crystal & space group & case & functional & volume [Å³ per atom] & experimental value \\
\hline
AuAg$_{3}$In$_{2}$ intermetallic & P-6m2 & +1.2% biaxial strain parallel to (0001) & MACE-MPA-0 (machine-learned potential) & 20 & - \\
Mg2SiO4 & P-3m1 & -3% biaxial strain in the (10-10) plane & DFT (PBEsol) & 10 & unstrained Mg2SiO4 (Pnma): volume = 10.37 Å³/atom (295 K, diffraction) \\
ordered InTe$_{0.5}$S$_{0.5}$ & Ima2 & at 2 GPa & DFT (PBEsol) & 26 & - \\
rhombohedral perovskite BiAlO$_{3}$ & - & - & DFT (r2SCAN) & 11 & - \\
In2PSb & P-4m2 & P-4m2 order with 67% unlike pairs & PET-OMAD-S (machine-learned potential) & 30 & - \\
baddeleyite (zirconia) & - & - & DFT (r2SCAN) & 12 & volume = 11.72 Å³/atom (diffraction) \\
SnZn2Sb2Te6 & R3m & - & rev-vdW-DF2 & 32 & - \\
Au$_{3}$In$_{2}$Ag intermetallic & C2/m & at 6 GPa & rev-vdW-DF2 & 19 & - \\